Simulation summary

[DFT (PBEsol)] Ta₂VC₂Si (I4mm), on the lattice of Ta2NbC2Si (remark: doubtful): free-carrier plasma energy in the c direction = 0.808 eV, ρλ figure of merit for c-axis transport = 185.1 10⁻¹⁶ Ω m²
[MS2] ScGaAlN₃ (I4mm), -3% biaxial strain in the (001) plane: reciprocal of the direction-averaged inverse hole effective mass = 0.331 m0, strain energy = 26.75 meV/atom, average in-plane normal stress (+ tensile, − compressive) = -15.02 GPa
[PBE+D3(BJ)] Cd₂SeSO₈ (Amm2), +1.6% biaxial strain in the (001) plane: calculated Eg^dir = 2.182 eV
[r2SCAN+D3(BJ)] SnF₂Br₂ (Cmmm), -2.4% biaxial strain in the (010) plane (remark: doubtful): reciprocal of the direction-averaged inverse hole effective mass = 2.697 m0, strain energy = 13.71 meV/atom
[PBE+U] Fe3Tl3Ge2O7 (P-1): E_f = -1.29 eV atom⁻¹
[r2SCAN+D3(BJ)] CuBiTeCl2 (Cmcm): electron effective mass m* = 0.38 m0
[DFT (PBE)] LiPTe₂ (R3m): volume per atom = 30.4 Å³/atom
[MACE-MPA-0 (machine-learned potential)] Au₂Ag₃In₃ (Pmm2): K0 = 65 GPa
[PET-OMat-S (machine-learned potential)] SnZn₂SeTe₂ (P-3m1): K0 = 51 GPa
[PET-OMAD-S+D3(BJ) (machine-learned potential)] W₂MoSi₆ (C222), +1% biaxial strain in the (001) plane (remark: without LO-TO splitting): ω_max(Γ) = 432 cm⁻¹
[r2SCAN meta-GGA] HfSi₂CGe₂ (Cm): ρ = 6.095 g/cm³, nearest-neighbor distance averaged over all atoms = 2.102 Å, a-axis lattice constant = 13.20 Å, b-axis length = 3.094 Å, cell parameter along the c axis = 5.799 Å, lattice parameter β (conventional cell) = 115.6 °
[PW91] Ru₂Co (P-3m1): N(E) within ~0.2 eV of EF = 1.474 states/eV per atom, Fermi velocity averaged over the Fermi surface = 3.749 10⁵ m/s, spin polarization P close to the Fermi level = -3.91 %, largest single-site spin moment (m_max) = 1.242 μ_B
[WC] wurtzite cadmium(II) telluride (P6₃mc): volume per atom = 34.4 Å³/atom; vs expt.: CdTe (F-43m): volume = 34.01 Å³/atom (diffraction)
[DFT (PBEsol)] MnCo₂Pt (Pmm2): net magnetization = 1.64 μB per atom
[r2SCAN meta-GGA] CsKH₆SnO₆ (R3), +1% biaxial strain in the (0001) plane: electron effective mass m* = 0.43 m0
[DFT-LDA] Pb₄As₂S₅Te₂ (R-3m): E_f = -0.51 eV atom⁻¹